[PBEsol] VAu in P21/m, #11, (010) surface plane, 6.9 Å film: γ_surf = 1.71 J m-2
[r2SCAN] ZnCdSn2As4 in I-4, #82 (remark: doubtful: the gap is so narrow that the bands may be crossed or inverted): calculated E_gap = 0.11 eV
[PBEsol] MgIrCoAl in F-43m, #216: near-Fermi-level density of states (DOS, window half-width ≈ 0.4 eV) = 0.796 states/eV per atom
[N12] KIBr2 in R-3m, #166 (remark: doubtful): hole effective mass m_h* harmonically averaged over directions = 2.267 m_0
[PBEsol] V5W11 in P4/mmm, #123, neutral vacant tungsten site (site 3 of 4), 32-atom cell: near-Fermi-level density of states (DOS, window half-width ≈ 0.4 eV) = 0.670 states/eV per atom
[LDA] FePt2Zn in P4/mmm, (110) surface, 9.8 Å film: magnetization M = 0.82 μ_B/atom
[LDA] Li2MgZrSe2S2 in P2/m: hole effective mass m_h* harmonically averaged over directions = 0.482 m_0
[HSE06] Sn3GeSi2 in Cm, #8, neutral tin-on-germanium antisite, 36-atom cell, from the pure elements (remark: doubtful: it includes the strain energy of another functional's geometry): ΔE_f = 0.04 eV
[LDA] Ni2Sn2Sb in P-1, #2, arsenic atom occupying an antimony lattice site, 1 in 6: near-Fermi-level density of states (DOS, window half-width ≈ 0.4 eV) = 0.457 states/eV per atom
[PBEsol] CrIr in P4/mmm, #123, (110) surface plane, 5.6 Å film (remark: doubtful): ⟨d_NN⟩ = 2.574 Å, extent of the slab's atomic coordinates along the surface normal = 3.701 Å, minimum nearest-neighbour distance = 2.554 Å
[r2SCAN] La2AsBi in R-3m, #166, (10-10) surface plane, 7.7 Å film: near-Fermi-level density of states (DOS, window half-width ≈ 0.2 eV) = 0.257 states/eV per atom
[r2SCAN] LaMnGe in P4/nmm, #129, neutral manganese-on-lanthanum antisite, 24-atom cell (remark: doubtful: it relaxed to a cell whose proportions differ from the given one's by over 8%): near-Fermi-level density of states (DOS, window half-width ≈ 0.4 eV) = 0.633 states/eV per atom, DOS spin polarization near E_F = -43.84 %, net magnetic moment of the simulation cell (spin only) = 35.95 Bohr magnetons, maximum site-projected spin moment = 4.518 Bohr magnetons
[r2SCAN] Ir2CoZn in R3m, #160, (11-20) surface plane, 8.1 Å film: magnetization M = 0.69 μ_B/atom
[HSE06] TaNb2Mo5 in I4/mmm, #139: near-Fermi-level density of states (DOS, window half-width ≈ 0.4 eV) = 0.465 states/eV per atom
[rev-vdW-DF2] Zr2TiSe6 in P-31m: volume = 23.9 Å³/atom
[HSE06] SrCuCo2F8 in Cmmm, (010) surface, 7.2 Å film: calculated E_gap = 2.15 eV
[HSE06] Ga3AlN4 in Fmm2, #42, indium atom occupying an aluminum lattice site, 1 in 4: calculated width of the largest electronic gap close to E_F = 3.157 eV, calculated occupied-unoccupied gap = 3.157 eV [lab value: Ga3AlN4 (alloy, P63mc): band gap = 3.95 eV (film, 106 nm, 300 K, spectroscopic ellipsometry)]
[BEEF-vdW] CaNiPt3O8 in R-3m, #166, neutral nickel-on-platinum antisite, 26-atom cell: net magnetic moment of the simulation cell (spin only) = 4 Bohr magnetons, maximum site-projected spin moment = 1.585 Bohr magnetons
[SevenNet-l3i5 (machine-learned potential)] PdPt3In4 in Im-3m, #229: ω_max(Γ) of the simulation cell = 144.5 cm⁻¹, mixing energy relative to PdIn and PtIn in the Pm-3m structure = 3.048 meV per atom
[HSE12] HgTlCl in P4/nmm, (100) surface, 8.7 Å film: ionization potential (IP) = 5.40 eV
[rVV10] HfZr2S3Te3 in P1, #1, chlorine atom occupying a sulfur lattice site (next to 2 Hf and 1 Zr), 1 in 12: lattice parameter a = 3.825 Å, unit-cell edge length b = 6.548 Å, cell parameter along the c axis = 10.12 Å, average bond length at the dopant site (3 nearest neighbors) = 2.741 Å, per-atom volume change ΔV/V_0 = 0.257 %
[r2SCAN] PdZn5 in Cmmm, #65, (010) surface plane, 11.5 Å film (remark: doubtful): near-Fermi-level density of states (DOS, window half-width ≈ 0.2 eV) = 0.247 states/eV per atom
[r²SCAN+D3(BJ)] HfZrTiSe6 in P312, #149: volume = 24.2 Å³/atom
[HSE06] Zr5TiZn6 in Cmmm, neutral Zn vacancy (next to 1 Ti, 6 Zn and 7 Zr), 36-atom cell: near-Fermi-level density of states (DOS, window half-width ≈ 0.4 eV) = 0.458 states/eV per atom
[rVV10] Pb4Sn2S5Se in Pm, #6, bromine atom occupying a sulfur lattice site (site 1 of 5), 1 in 20: lattice parameter a = 6.090 Å, unit-cell edge length b = 4.272 Å, cell parameter along the c axis = 12.79 Å, average bond length at the dopant site (6 nearest neighbors) = 3.205 Å, per-atom volume change ΔV/V_0 = 1.111 %
[r2SCAN] MgFe2 in P63/mmc, #194, neutral vacant iron site (site 2 of 2), 36-atom cell: mean outward NN displacement Δr around the defect = -0.021 Å, maximum host-atom displacement = 0.078 Å
[HSE06+D3(BJ)] Ga8TeSe5S2 in P3m1, #156, neutral selenium self-interstitial, 48-atom cell, from the pure elements (remark: doubtful: it includes the strain energy of another functional's geometry): ΔE_f = 0.62 eV
[HSE06] InSnSb in R3m, #160, (11-20) surface plane, 8.5 Å film: near-Fermi-level density of states (DOS, window half-width ≈ 0.2 eV) = 0.192 states/eV per atom
[r2SCAN] Sr2Ir3CuGa4 in P-4m2, #115, neutral vacant strontium site, 30-atom cell, from the pure elements: ΔE_f = 3.63 eV
[r2SCAN] Y6Zn5Al in Cmmm, neutral Al-on-Y antisite (next to 1 Al and 7 Zn), 36-atom cell, from the pure elements: ΔE_f = 0.80 eV
[r2SCAN] CoCuAl2 in Cmme: formation enthalpy = -0.36 eV per atom
[HSE03] monoclinic tantalum ditelluride in C2/m, #12: near-Fermi-level density of states (DOS, window half-width ≈ 0.4 eV) = 0.323 states/eV per atom